tetragonal Cu3SbSe4 [I-42m] by r2SCAN0 -> bulk modulus 64 GPa
spinel MnFe2O4 by PBEsol, Reuss's bound at 300 K, on the crystal relaxed again in that -> bulk modulus 161 GPa [experimental value: bulk modulus = 185 GPa (spinel)]
tephroite (Mn2SiO4) by LAK -> bulk modulus 130 GPa [experimental value: bulk modulus = 128 GPa (olivine, single crystal, 298 K, adiabatic)]
hcp Cd by vdW-DF3-opt2 -> bulk modulus 49 GPa [experimental value: bulk modulus = 47.1 GPa]
yttrium iron garnet (Y3Fe5O12) by r2SCAN0 -> bulk modulus 176 GPa [experimental value: bulk modulus = 163.97 GPa (garnet, cubic, 293 K, adiabatic, from single-crystal elastic constants, ultrasonic pulse)]
rock-salt SrSe [Fm-3m] by r2SCAN+rVV10, Reuss's bound at 300 K -> bulk modulus 45 GPa [experimental value: bulk modulus = 45 GPa (powder, high-pressure X-ray diffraction)]
wolframite-type MgWO4 [P2/c] by optB88-vdW, under hydrostatic pressure -> bulk modulus 142 GPa [experimental value: bulk modulus = 144 GPa (single crystal, high-pressure single-crystal diffraction of Macavei and Schulz)]
ZnAl2O4 spinel [Fd-3m] by r2SCAN+rVV10 -> bulk modulus 216 GPa [experimental value: bulk modulus = 204 GPa (gahnite, isothermal, third-order Birch-Murnaghan, K' = 4.9, multi-anvil XRD)]
NaCl-type RbI by vdW-DF-cx -> bulk modulus 10 GPa [experimental value: bulk modulus = 11.1 GPa]
mullite-type BiMn2O5 by r2SCAN+U -> bulk modulus 145 GPa [experimental value: bulk modulus = 138 GPa (synchrotron powder XRD in diamond anvil cell)]
cubic Laves phase LaAl2 by HSEsol -> bulk modulus 74 GPa [experimental value: bulk modulus = 69 GPa]
gadolinium orthoferrite (GdFeO3) by r2SCAN+D4, under hydrostatic pressure -> bulk modulus 193 GPa [experimental value: bulk modulus = 182.9 GPa (orthorhombic perovskite, single crystal, high-pressure single-crystal X-ray diffraction)]
rock-salt EuS [Fm-3m] by B3LYP -> bulk modulus 48 GPa [experimental value: bulk modulus = 61 GPa (298 K)]
sylvanite (AgAuTe4) by LDA, Reuss's bound, as under hydrostatic pressure -> bulk modulus 39 GPa [experimental value: bulk modulus = 41.1 GPa (low-pressure monoclinic P2/c, single crystal, 300 K, high-pressure XRD)]
Li2GeO3 [Cmc21] by rVV10 -> bulk modulus 74 GPa
H-phase Ti2CS by vdW-DF3-opt2 -> bulk modulus 190 GPa [experimental value: bulk modulus = 191 GPa (powder, synchrotron X-ray diffraction in a diamond anvil cell to 47 GPa)]
LiCaAlF6 [P-31c] by revPBE -> bulk modulus 58 GPa
Sr [Fm-3m] by vdW-DF2 -> bulk modulus 12 GPa [experimental value: bulk modulus = 11.8 GPa (fcc, 293 K, adiabatic)]
spinel CdCr2Se4 by vdW-DF3-opt2 -> bulk modulus 72 GPa [experimental value: bulk modulus = 81 GPa (powder, 300 K, synchrotron XRD in helium)]
Y3Al5O12 garnet by BLYP -> bulk modulus 161 GPa [experimental value: bulk modulus = 186 GPa (garnet)]
alpha-quartz-type GaAsO4 [P3121] by vdW-DF3-opt2 -> bulk modulus 37 GPa
zinc-blende HgSe [F-43m] by PBE+D3 -> bulk modulus 48 GPa [experimental value: bulk modulus = 53.8 GPa]
rock-salt PbTe [Fm-3m] by DFT-PBEsol -> bulk modulus 45 GPa [experimental value: bulk modulus = 42.6 GPa (single crystal, 200 K, from single-crystal elastic constants)]
wurtzite ZnS by vdW-DF-cx -> bulk modulus 76 GPa [experimental value: bulk modulus = 76 GPa (single crystal)]
NaCrSi2O6 pyroxene by r2SCAN+D3 -> bulk modulus 135 GPa [experimental value: bulk modulus = 134 GPa (with a fitted pressure derivative of 2.0, by high-pressure x-ray diffraction, on a single crystal)]
PbCrO4 [P21/c] by revPBE+D3 (remark: D3 may have made this false) -> bulk modulus 32 GPa [experimental value: bulk modulus = 57 GPa (powder, 295 K, X-ray diffraction in a diamond cell)]
hercynite (FeAl2O4) by PBE+U -> bulk modulus 184 GPa [experimental value: bulk modulus = 211 GPa]
calcite (CaCO3) by vdW-DF-cx -> bulk modulus 79 GPa [experimental value: bulk modulus = 74.68 GPa (calcite, 298 K, adiabatic, Hill average from measured single-crystal stiffnesses, ultrasonic pulse)]
rock-salt RbF [Fm-3m] by optB86b-vdW -> bulk modulus 30 GPa [experimental value: bulk modulus = 30.1 GPa (4.2 K)]
spessartine garnet Mn3Al2Si3O12 by r2SCAN+D4 -> bulk modulus 182 GPa [experimental value: bulk modulus = 171.8 GPa (spessartine, isothermal, powder XRD compression)]
MgAgAs-type ErPdSb by r2SCAN+D3 -> bulk modulus 105 GPa
zinc-blende GaP by optB86b-vdW -> bulk modulus 80 GPa [experimental value: bulk modulus = 88.3 GPa]